r2SCAN meta-GGA run on MnNi5 (space group Cmmm) (remark: without LO-TO splitting) finished: highest Γ-point phonon frequency = 290 cm⁻¹
r2SCAN meta-GGA run on ordered Al0.25In0.5Ga0.25P0.25Sb0.75 (space group Pm, no. 6) finished: mass density = 5.039 g/cc, average nearest-neighbour interatomic distance = 2.611 Å, a-axis lattice constant = 7.558 Å, b lattice parameter = 4.376 Å, lattice constant c = 7.628 Å, conventional unit cell angle β = 109.3 deg
r2SCAN meta-GGA run on LaLuV2O8 (space group I-4m2, no. 119), -0.5% biaxial strain in the (001) plane finished: V/N = 13.9 Å^3/atom
HSE06 hybrid DFT run on Li3TbBi2 (space group P-3m1) finished: V/N = 22.6 Å^3/atom; vs experiment: volume 22.48 Å³/atom (200 K, diffraction)
DFT (PBEsol) run on HfTaSi (space group Fmmm, no. 69) finished: V/N = 16.8 Å^3/atom
r2SCAN meta-GGA run on zinc telluride (space group P3m1, no. 156) (remark: without LO-TO splitting) finished: highest Γ-point phonon frequency = 202 cm⁻¹; vs experiment: ZnTe (zinc blende, F-43m): highest zone-centre phonon 177 cm⁻¹ (single crystal, 300 K, off-resonance Raman)
MACE-MPA-0 (machine-learned potential) run on Ba3La4O9 (space group R-3, no. 148) finished: elastic constant C44 = 20.93 GPa, VRH Poisson's ratio = 0.346, vL (polycrystal) = 4.726 km s⁻¹, shear sound speed (polycrystalline) = 2.293 km s⁻¹, Debye temperature from elastic constants = 281.6 K
HSE06 hybrid DFT run on LaYGaSi (space group F-43m) finished: DOS near EF (about ±0.2 eV) = 0.481 states/eV per atom, mean magnitude of the group velocity on the Fermi surface = 5.682 10⁵ m/s, elastic constant C11 = 53.48 GPa, elastic constant C12 = 71.32 GPa, elastic constant C44 = 20.52 GPa
PET-OMat-S (machine-learned potential) run on LiTaOsPb (space group F-43m) (remark: without LO-TO splitting) finished: highest Γ-point phonon frequency = 369 cm⁻¹
HSEsol run on YScCu2Ga2 (space group P-3m1, no. 164), at 3 GPa finished: DOS near EF (about ±0.2 eV) = 0.309 states/eV per atom
BEEF-vdW run on ordered Hf0.5Zr0.5SeTe (space group P2/m, no. 10) finished: theoretical bandgap = 0.00 eV
r2SCAN+SOC run on hcp cadmium metal (space group P6_3/mmc, no. 194), at 3 GPa finished: V/N = 20.8 Å^3/atom; vs experiment: Cd (P63/mmc) at ambient pressure: volume 21.59 Å³/atom (diffraction)
r2SCAN+SOC run on PdPtH6 (space group R-3, no. 148) finished: DOS near EF (about ±0.2 eV) = 0.127 states/eV per atom
PET-MAD-S 1.6 (machine-learned potential) run on SrRu2O6 (space group P-31m) finished: wavenumber of the lowest-lying optical phonon at the Brillouin zone centre (negative if imaginary) = 113.8 cm⁻¹
HSE12 run on Ti4WCo3 (space group P4/mmm) finished: DOS near EF (about ±0.2 eV) = 0.535 states/eV per atom
DFT (PBEsol) run on HfTe (space group P-6m2, no. 187) finished: DOS near EF (about ±0.2 eV) = 0.124 states/eV per atom
DFT (PBEsol) run on YCo2Ag (space group P4/mmm, no. 123), on the lattice of ScCo2Ag finished: wavenumber of the lowest-lying optical phonon at the Brillouin zone centre (negative if imaginary) = 118.1 cm⁻¹
r2SCAN meta-GGA run on Ca2LaTaO6 (space group R-3, no. 148), on the lattice of Sr2LaTaO6 finished: theoretical bandgap = 4.09 eV
HSE06 hybrid DFT run on barium dioxide (space group Cmcm, no. 63) (remark: doubtful: it relaxed to a cell whose proportions differ from the given one's by over 8%) finished: wavenumber of the lowest-lying optical phonon at the Brillouin zone centre (negative if imaginary) = 93.63 cm⁻¹
DFT (PBEsol) run on Na2HgSiTe4 (space group I-42m, no. 121) (remark: doubtful) finished: average electronic part of the relative permittivity = 7.600, zero-frequency electronic refractive index (directional average) = 2.757
DFT (PBEsol) run on Cu2CdSiSe4 (space group I-42m, no. 121) finished: wavenumber of the lowest-lying optical phonon at the Brillouin zone centre (negative if imaginary) = 43.40 cm⁻¹
CHGNet 0.3.0 (machine-learned potential) run on Ru2Co2Ni (space group P2/m) (remark: without LO-TO splitting) finished: highest Γ-point phonon frequency = 253 cm⁻¹
RS-DDH run on cubic strontium titanium oxide, +1.12% shear strain between [110] and [001] finished: theoretical minimum direct band gap = 3.803 eV; vs experiment: unstrained SrTiO3 (cubic perovskite, Pm-3m): smallest direct gap 3.75 eV (Γ-Γ)
WC run on ordered Mg0.5Zn0.5O (space group P4/mmm, no. 123), at 5 GPa finished: theoretical bandgap = 1.79 eV; vs experiment: Mg0.5Zn0.5O (alloy): band gap 4.5 eV (film)